C8H14O12Zn (P-1): calculated and measured properties

Volume: calculated: r2SCAN+rVV10 8.52 Å³/atom | lab: 9.15 Å³/atom (298 K, diffraction)